Calculated properties

| Crystal | Symmetry | Case | Theory | Remark | Result | measured |
|---|---|---|---|---|---|---|
| CaCdSe₂ | #166 | - | SevenNet-l3i5 (machine-learned potential) | - | Hill shear modulus 21.44 GPa; E_Hill 57.25 GPa; elastic constant C11 89.52 GPa; elastic constant C12 45.43 GPa; elastic constant C13 40.94 GPa; elastic constant C33 88.54 GPa | - |
| Ba₂PoTe | #123 | - | DFT-r2SCAN | - | crystal density 5.586 g/cm^3; average nearest-neighbour interatomic distance 3.568 Å; Po–neighbour distance averaged over the 6 closest atoms 3.568 Å; Te–neighbour distance averaged over the 6 closest atoms 3.568 Å | - |
| InSbTeO6 | P312 | - | DFT-PBEsol | - | volume per atom 16.0 A^3/atom | - |
| L10 MnAl | - | (110) biaxial strain, ε = -0.8% | DFT-r2SCAN | - | volume per atom 13.3 A^3/atom | - |
| ordered BePbP₁.₅Sb₀.₅ | #5 | - | PET-OMat-S (machine-learned potential) | - | incompressibility 58 GPa | - |
| Mg3Ti3In2 | Amm2 | - | DFT-HSE06 | - | DOS near EF (about ±0.2 eV) 0.475 states/eV per atom | - |
| Ba₂LaTaO₆ | #148 | - | DFT-PBEsol | without LO-TO splitting | highest-frequency Γ mode without LO–TO splitting 773 1/cm | - |
| AlBN2 | P-4m2 | at 5 GPa | DFT-r2SCAN | without LO-TO splitting | highest-frequency Γ mode without LO–TO splitting 1104 1/cm | - |
| Ni2Ge2STe3 | R3m | - | DFT-PBEsol | - | min. optical phonon freq. at Γ (imag. as negative) 18.74 1/cm | - |
| NiAl₄ | #139 | - | DFT-PBEsol | - | min. optical phonon freq. at Γ (imag. as negative) 84.62 1/cm | - |
| ordered PtSe₁.₅Te₀.₅ | #156 | +2% strain applied along the [11̄00] axis | r2SCAN+D3(BJ) | - | DOS near EF (about ±0.2 eV) 0.266 states/eV per atom; energy relative to the unstrained structure 3.203 meV atom⁻¹; stress along the uniaxial loading direction (positive for tension) 2.438 GPa | - |
| Ba₃SrCa₂S₆ | #8 | - | DFT-r2SCAN | - | min. optical phonon freq. at Γ (imag. as negative) 67.77 1/cm; average electronic part of the relative permittivity 4.494; directionally averaged long-wavelength refractive index 2.120 | - |
| ZnCd4S2Se3 | R3m | -2% biaxial strain in the (0001) plane | Stillinger-Weber (force field) | - | energy relative to the unstrained structure 8.595 meV atom⁻¹; average in-plane normal stress (+ tensile, − compressive) -2.748 GPa | - |
| ordered Hf₁.₅Zr₀.₅CN | #187 | - | DFT-HSE06 | - | DOS near EF (about ±0.2 eV) 0.200 states/eV per atom | - |
| YZrCu₂Ga₂ | #187 | - | DFT-HSE06 | - | volume per atom 18.1 A^3/atom | - |
| TaS2 | R-3m | -2.4% uniaxial strain along [1-100] | optPBE-vdW | - | volume per atom 20.3 A^3/atom | unstrained TaS2 (Fmm2): volume = 35.06 Å³/atom (diffraction) |
| Ru2TiMoSi4 | Pm | - | DFT (LDA) | - | DOS near EF (about ±0.2 eV) 0.673 states/eV per atom | - |
| Sc₂RhAu | #123 | - | DFT-HSE06 | without LO-TO splitting | highest-frequency Γ mode without LO–TO splitting 284 1/cm | - |
| TiPt₂Se₄Te₂ | #164 | -2% strain applied along the [112̄0] axis | r2SCAN+D3(BJ) | - | volume per atom 22.8 A^3/atom | - |
| Zn4SSeTe2 | Cm | +3% uniaxial strain along [010] | DFT-r2SCAN | without LO-TO splitting | highest-frequency Γ mode without LO–TO splitting 295 1/cm | - |
| ordered W₀.₅Mo₀.₅GeSi | #8 | - | DFT-HSE06 | doubtful: it includes the strain energy of another functional's geometry | E_form -0.25 eV atom⁻¹ | - |
| Nb₂CrMn | #225 | cell parameters taken from Nb₂CrRu | vdW-DF-C09 | - | DOS near EF (about ±0.2 eV) 0.822 states/eV per atom; largest local spin magnetic moment μ_spin 0.000 μ_B | - |
| Ag₃SeF | #146 | - | DFT-HSE06 | - | computed band gap 1.22 eV | - |
| SrGa₂O₄ | #4 | - | SevenNet-0+D3(BJ) (machine-learned potential) | - | E_form -2.33 eV atom⁻¹ | - |